Within DFT-r2SCAN, BaAu$_2$Pb$_2$ in P2$_1$/m is found to have a lattice constant a of 5.036 Å, a lattice constant b of 4.887 Å, a lattice constant c of 11.60 Å, a density of 11.01 g/cm³, a mean distance to the nearest neighbour of 2.982 Å and a β of the conventional cell of 91.80 °. ordered Ge$_{1.5}$Si$_{1.5}$C$_2$ in R3m (at 2 GPa) was studied in r2SCAN+rVV10, where its lattice constant a equals 2.901 Å, its lattice constant c equals 52.57 Å, its density equals 4.554 g/cm³, its mean distance to the nearest neighbour equals 1.969 Å, its shortest distance from C to its first shell of neighbours equals 1.746 Å and its longest distance from C to its first shell of neighbours equals 1.973 Å. ordered Ta$_{0.75}$Nb$_{0.25}$Co$_2$Ga in Pm$\bar{3}$m (spins ferromagnetic) was studied in DFT-PBEsol, where its lattice constant a equals 5.877 Å, its density equals 11.34 g/cm³ and its mean distance to the nearest neighbour equals 2.542 Å. In2AsSb in P4/nmm (started as P4/nmm) was studied in DFT-r2SCAN, where its lattice constant a equals 5.743 Å, its lattice constant c equals 6.527 Å, its density equals 6.577 g/cm³, its mean distance to the nearest neighbour equals 2.802 Å and its shortest distance from In to another atom equals 2.890 Å. SnS in P2$_1$/m (-1.5% biaxial strain in the (010) plane) was studied in DFT-HSE06, where its lattice constant a equals 4.273 Å, its lattice constant b equals 4.044 Å, its lattice constant c equals 5.908 Å, its density equals 5.152 g/cm³, its mean distance to the nearest neighbour equals 2.619 Å and its shortest distance from S to its first shell of neighbours equals 2.619 Å. In experiments on unstrained SnS (orthorhombic, Pnma), the density is 5.2 g/cm³. RuCo2Ni2Si10 in R3m (at 3 GPa) was studied in DFT-r2SCAN, where its lattice constant a equals 3.755 Å, its lattice constant c equals 47.56 Å, its density equals 5.293 g/cm³, its mean distance to the nearest neighbour equals 2.285 Å, its shortest distance from Ru to its first shell of neighbours equals 2.368 Å and its longest distance from Ru to its first shell of neighbours equals 2.554 Å. BaNiC2O6 in R-3m was studied in DFT-r2SCAN (remark: not the ground state), where its lattice constant a equals 5.001 Å, its lattice constant c equals 16.64 Å, its density equals 4.367 g/cm³ and its mean distance to the nearest neighbour equals 1.525 Å. Pb$_2$ZnSnTe$_4$ in P4/mmm was studied in DFT-r2SCAN, where its lattice constant a equals 4.507 Å, its lattice constant c equals 12.54 Å, its density equals 7.230 g/cm³, its mean distance to the nearest neighbour equals 3.020 Å, its shortest distance from Pb to its first shell of neighbours equals 3.054 Å and its longest distance from Pb to its first shell of neighbours equals 3.216 Å. Ag$_2$ZnGeSe$_3$Te in Cm was studied in DFT-r2SCAN, where its lattice constant a equals 8.234 Å, its lattice constant b equals 8.047 Å, its lattice constant c equals 7.520 Å, its density equals 5.699 g/cm³ and its mean distance to the nearest neighbour equals 2.494 Å. Within DFT-r2SCAN, ordered Hg$_{0.5}$Zn$_{0.5}$Se$_{0.25}$Te$_{0.75}$ in P3m1 is found to have a lattice constant a of 4.405 Å, a lattice constant c of 14.56 Å, a density of 6.744 g/cm³ and a mean distance to the nearest neighbour of 2.664 Å. TaMoCN in P3m1 (-1% biaxial strain in the (0001) plane) was studied in DFT-r2SCAN, where its lattice constant a equals 2.906 Å, its lattice constant c equals 23.10 Å, its density equals 11.91 g/cm³, its mean distance to the nearest neighbour equals 2.190 Å, its shortest distance from N to its first shell of neighbours equals 2.162 Å and its longest distance from N to its first shell of neighbours equals 2.249 Å. Within DFT-r2SCAN, Sc$_5$PSe$_4$ in I4/m (at 2 GPa) is found to have a lattice constant a of 8.567 Å, a lattice constant c of 5.391 Å, a density of 4.798 g/cm³, a mean distance to the nearest neighbour of 2.609 Å, a shortest distance from P to its first shell of neighbours of 2.515 Å and a longest distance from P to its first shell of neighbours of 2.696 Å. MoNi$_5$Al$_4$ in P4/mmm (+0.5% biaxial strain in the (001) plane) was studied in DFT-r2SCAN, where its lattice constant a equals 2.799 Å, its lattice constant c equals 15.28 Å, its density equals 6.903 g/cm³, its mean distance to the nearest neighbour equals 2.479 Å, its shortest distance from Ni to its first shell of neighbours equals 2.451 Å and its longest distance from Ni to its first shell of neighbours equals 2.955 Å. Within DFT-r2SCAN, Ta$_2$O$_5$ in Pmma is found to have a lattice constant a of 7.345 Å, a lattice constant b of 3.848 Å, a lattice constant c of 6.189 Å, a density of 8.390 g/cm³ and a mean distance to the nearest neighbour of 1.937 Å. Experiment gives Ta2O5 (phase not stated) a density of 8.2 g/cm³ (printed as specific gravity). PbO$_2$ in Pnma (+3% uniaxial strain along [010]) was studied in DFT-r2SCAN, where its lattice constant a equals 7.932 Å, its lattice constant b equals 3.627 Å, its lattice constant c equals 5.646 Å, its density equals 9.780 g/cm³, its mean distance to the nearest neighbour equals 2.200 Å and its shortest distance from Pb to its first shell of neighbours equals 2.200 Å. As measured, unstrained PbO2 (tetragonal, P42/mnm) has a density of 9.37 g/cm³. Within DFT-r2SCAN, Rb$_2$Ag$_2$HfTe$_4$ in C2/m (+2% biaxial strain in the (001) plane) is found to have a lattice constant a of 16.77 Å, a lattice constant b of 4.454 Å, a lattice constant c of 8.515 Å, a density of 6.021 g/cm³, a mean distance to the nearest neighbour of 3.055 Å and a shortest distance from Hf to its first shell of neighbours of 2.933 Å. Pb4Bi4Se5Te5 in Pm was studied in r2SCAN+rVV10, where its lattice constant a equals 7.536 Å, its lattice constant b equals 4.357 Å, its lattice constant c equals 17.42 Å, its density equals 7.833 g/cm³, its mean distance to the nearest neighbour equals 3.020 Å and its β of the conventional cell equals 90.22 °. Within DFT-r2SCAN, MnPt6In in P4/mmm is found to have a lattice constant a of 3.968 Å, a lattice constant c of 7.931 Å, a density of 17.82 g/cm³, a mean distance to the nearest neighbour of 2.770 Å, a shortest distance from Pt to its first shell of neighbours of 2.758 Å and a longest distance from Pt to its first shell of neighbours of 2.853 Å. Gd$_3$SbO$_3$ in C2/m was studied in DFT-PBEsol (remark: not the ground state), where its lattice constant a equals 13.19 Å, its lattice constant b equals 3.865 Å, its lattice constant c equals 11.77 Å, its density equals 8.096 g/cm³, its mean distance to the nearest neighbour equals 2.369 Å and its β of the conventional cell equals 118.7 °. As measured, it has a = 13.272, b = 3.897, c = 11.878 Å (293 K, X-ray diffraction, on the paper's own axes). Co$_3$GeSi in Cmcm (-2.4% biaxial strain in the (001) plane) was studied in DFT-PBEsol, where its lattice constant a equals 2.730 Å, its lattice constant b equals 11.34 Å, its lattice constant c equals 7.361 Å, its density equals 8.086 g/cm³, its mean distance to the nearest neighbour equals 2.277 Å and its shortest distance from Si to its first shell of neighbours equals 2.235 Å. Ni2In in Pnma (+1% uniaxial strain along [001]) was studied in DFT-r2SCAN, where its lattice constant a equals 5.305 Å, its lattice constant b equals 3.900 Å, its lattice constant c equals 7.874 Å, its density equals 9.468 g/cm³, its mean distance to the nearest neighbour equals 2.564 Å and its shortest distance from In to its first shell of neighbours equals 2.548 Å. Within DFT-r2SCAN, Ag$_2$HgSnSe$_2$Te$_2$ in C2 is found to have a lattice constant a of 14.04 Å, a lattice constant b of 6.261 Å, a lattice constant c of 6.242 Å, a density of 6.368 g/cm³, a mean distance to the nearest neighbour of 2.661 Å and a β of the conventional cell of 115.6 °. Within DFT-r2SCAN, Nb$_3$Ru in Pm$\bar{3}$n (-0.5% uniaxial strain along [111]) is found to have a lattice constant a of 5.139 Å, a density of 9.293 g/cm³, a mean distance to the nearest neighbour of 2.644 Å, a shortest distance from Nb to its first shell of neighbours of 2.570 Å, a longest distance from Nb to its first shell of neighbours of 3.151 Å and a mean transverse strain of 0.190 %. TiV$_2$W in Immm was studied in DFT-r2SCAN, where its lattice constant a equals 3.098 Å, its lattice constant b equals 4.427 Å, its lattice constant c equals 8.634 Å, its density equals 9.357 g/cm³, its mean distance to the nearest neighbour equals 2.604 Å and its shortest distance from Ti to its first shell of neighbours equals 2.701 Å.